Calculated properties

C10H3Br2Cl2IN2 in P1 / SevenNet-0+D3(BJ) (machine-learned potential) / average volume per atom 16.7 Å³/atom; vs expt.: volume = 16.71 Å³/atom (110 K, diffraction)
LiScPdGe in P-43m, -1.5% biaxial strain in the (111) plane / EV93 / DOS near E_F (about ±0.4 eV) 0.458 states/eV per atom
C3H20N4Se10 in Fmm2 / r²SCAN+D3(BJ) (remark: doubtful) / hole eff. mass (directional harmonic avg.) 2.729 m_0
Cr4AgZnS8 in F-43m / r²SCAN+rVV10 / DOS near E_F (about ±0.4 eV) 0.321 states/eV per atom / spin polarisation in the vicinity of the Fermi level 71.18 % / highest spin moment of any atom 2.839 μB
TiTaNbCo in F-43m / TM / DOS near E_F (about ±0.2 eV) 1.040 states/eV per atom
B4P3As in I-42m, -2% [001] uniaxial strain / GGA-PBEsol (remark: doubtful) / static ε_r 9.7
FeCoPtPd in Pmmm / rMS-RPBEl / theoretical band gap E_g 0.00 eV
CaAuBi in P63/mmc / BEEF-vdW / average volume per atom 29.0 Å³/atom; vs expt.: CaAuBi (F-43m): volume = 26.80 Å³/atom (diffraction)